First-principles data

[PET-OMat-S (machine-learned potential)] BaCa₂SeO₆ in No. 148, under biaxial strain of -2% in the (0001) plane: E_strain = 8.782 meV per atom, mean biaxial stress (tension positive) = -5.043 GPa
[BEEF-vdW] Co₃RuAl₂ in No. 99: calculated band gap Eg = 0.00 eV
[PET-MAD-S 1.6 (machine-learned potential)] InAlBi2 in I-42d: frequency of the lowest Γ-point optical mode (negative values denote imaginary frequencies) = 38.25 cm-1
[PBEsol+D3] H₄NBr phase III: average volume per atom = 9.9 A^3/atom; vs measured: volume 11.70 Å³/atom (diffraction)
[DFT (PBEsol)] Nb5V in Cmmm: Debye characteristic temperature from elastic data = 238.2 K
[WC] Zr₃Zn in No. 47: electronic density of states near the Fermi level (within about 0.2 eV) = 0.960 states/eV per atom
[DFT (PBEsol)] layered LiMoO₂ in No. 166, pressurized to 2 GPa (remark: without LO-TO splitting): highest phonon wavenumber at q = 0 (without LO–TO splitting) = 660 cm-1
[DFT (r2SCAN)] Ti₅Pb in No. 65: mass density = 6.786 g/cm^3, mean nearest-neighbour distance = 2.852 angstrom, lattice constant a = 4.095 angstrom, b lattice parameter = 13.22 angstrom, c = 4.036 angstrom, mean distance between the lead site and the 12 closest atoms = 3.008 angstrom
[PET-OMAD-S (machine-learned potential)] Sn₈Si₇C in No. 160: average volume per atom = 25.4 A^3/atom
[WC] Sr₄SnS₅ in No. 139: calculated Eg^dir = 0.701 eV
[DFT (r2SCAN)] La₂O₃ in No. 167: average volume per atom = 17.6 A^3/atom; vs measured: La2O3 (Ia-3): volume 18.62 Å³/atom (diffraction)
[SevenNet-0 (machine-learned potential)] BaRh₂GaAs in No. 107: Hill-averaged shear modulus GH = 18.40 GPa, Hill Young's modulus EH = 49.45 GPa, elastic modulus C11 = 98.63 GPa, elastic modulus C12 = 49.90 GPa, elastic modulus C13 = 46.77 GPa, elastic modulus C33 = 46.76 GPa
[hybrid DFT (HSE06)] CrFe5Ir2N2 in I4/mmm (remark: doubtful): largest single-site spin moment (m_max) = 3.184 Bohr magnetons
[HLE17] CdZnGe₂P₄ in No. 82: calculated Eg^dir = 1.333 eV
[hybrid DFT (HSE06)] CaYIr₄ in No. 216, under biaxial strain of +1% in the (001) plane: calculated band gap Eg = 0.00 eV
[PET-MAD-S 1.6 (machine-learned potential)] TiMo₂ in No. 129 (remark: without LO-TO splitting): highest phonon wavenumber at q = 0 (without LO–TO splitting) = 256 cm-1